First-principles data

Ge4SSe3 in R-3m was studied in r²SCAN, where its average volume per atom equals 21.5 Å3/atom.

Within r²SCAN, Pt4Zn6LiAu intermetallic in No. 139 is found to have an average volume per atom of 14.3 Å3/atom.

MoBr6 (molybdenum bromide) in No. 148 (2 GPa) was studied in r2SCAN+rVV10, where its average volume per atom equals 26.3 Å3/atom.

Within SevenNet-l3i5 (machine-learned potential), Ta6MoRh in Cmmm is found to have an average volume per atom of 17.5 Å3/atom.

Within r²SCAN, Ti2MoWGe4Si4 in C222 is found to have an average volume per atom of 14.6 Å3/atom.

Within MACE-MPA-0 (machine-learned potential), Si2SnGe in Fmm2 is found to have an average volume per atom of 26.0 Å3/atom.

Hf4RhZn intermetallic in No. 123 was studied in optB86b-vdW, where its average volume per atom equals 18.9 Å3/atom.

Within r²SCAN, CoPtW2P4 (cobalt platinum tungsten phosphide) in No. 164 is found to have an average volume per atom of 14.1 Å3/atom.

Within LAK, delafossite AgAlO2 in R-3m is found to have an average volume per atom of 11.4 Å3/atom. Measurements on AgAlO2 (P63/mmc) find a volume of 11.09 Å³/atom (diffraction).

Within HSE, InGa5BP7 in No. 160 is found to have an average volume per atom of 19.9 Å3/atom.

ordered Si0.125Ge0.875 in No. 115 (-2% uniaxial deformation along [110]) was studied in GGA-PBEsol, where its average volume per atom equals 22.2 Å3/atom.

Ru4Zn2GaGe (ruthenium zinc gallium germanide) in No. 123 was studied in GGA-PBEsol, where its average volume per atom equals 13.2 Å3/atom.

GaB2NAs2 in No. 156 (6 GPa) was studied in PET-OMat-S (machine-learned potential), where its average volume per atom equals 12.9 Å3/atom.

Mg3Zr4Al intermetallic in No. 123 was studied in HISS, where its average volume per atom equals 21.0 Å3/atom.

LaAuO3 (lanthanum gold oxide) in No. 11 was studied in r²SCAN, where its average volume per atom equals 15.8 Å3/atom. In experiments on LaAuO3 (Pbcm), the volume is 15.02 Å³/atom (diffraction).

Within GGA-PBEsol, hexagonal perovskite Ba5Ta4O15 (-1.6% uniaxial deformation along [1-100]) is found to have an average volume per atom of 14.0 Å3/atom. In experiments on unstrained Ba5Ta4O15 (P-3m1), the volume is 14.29 Å³/atom (298 K, diffraction).

Within LDA, ordered MgSe0.5Te0.5 in No. 166 (+1% uniaxial deformation along [1-100]) is found to have an average volume per atom of 22.4 Å3/atom.

Within vdW-DF-C09, LaZnAs (lanthanum zinc arsenide) in No. 156 is found to have an average volume per atom of 22.5 Å3/atom.

Ti3NbC2N2 in No. 65 was studied in r2SCAN-L, where its average volume per atom equals 10.2 Å3/atom.

Within GGA-PBEsol, hexagonal cadmium selenide is found to have an average volume per atom of 28.1 Å3/atom. When CdSe (P63mc) is measured, the volume is 28.05 Å³/atom (diffraction).

Mg2Ir3Sb (magnesium iridium antimonide) in No. 164 was studied in HISS+SOC, where its average volume per atom equals 15.0 Å3/atom.

Within optPBE-vdW, Ba2Br5 in Ibam (-1.5% biaxial strain in the (001) plane) is found to have an average volume per atom of 32.9 Å3/atom.

Within GGA-PBEsol, Ti3Mg2 intermetallic in No. 166 (biaxially strained by -0.8% in the (0001) plane) is found to have an average volume per atom of 18.1 Å3/atom.

VMo4 intermetallic in No. 166 was studied in GGA-PBEsol, where its average volume per atom equals 14.8 Å3/atom.

Within HSE, palladium monosilicide in No. 221 is found to have an average volume per atom of 13.9 Å3/atom. Experimentally, PdSi (Pnma) has a volume of 14.51 Å³/atom (diffraction).

W5Mo3 in P-4m2 was studied in HSE, where its average volume per atom equals 15.9 Å3/atom.

Within MACE-MPA-0 (machine-learned potential), Ca2HgPb in Fm-3m is found to have an average volume per atom of 28.9 Å3/atom.

cesium lead chloride in No. 167 was studied in SCAN+rVV10, where its average volume per atom equals 34.8 Å3/atom. When CsPbCl3 (Pm-3m) is measured, the volume is 35.22 Å³/atom (diffraction).

LiAg2Al3O6 (lithium silver aluminum oxide) in No. 12 was studied in GGA-PBEsol, where its average volume per atom equals 10.6 Å3/atom.

Within r²SCAN, BaNiCuSi in P-6m2 is found to have an average volume per atom of 20.4 Å3/atom.

Within HISS, Ag2HgSnS4 (silver mercury tin sulfide) in No. 121 (+0.5% uniaxial deformation along [001]) is found to have an average volume per atom of 24.6 Å3/atom.

Ti2Nb2CN3 in No. 44 was studied in PET-OMat-S (machine-learned potential), where its average volume per atom equals 10.5 Å3/atom.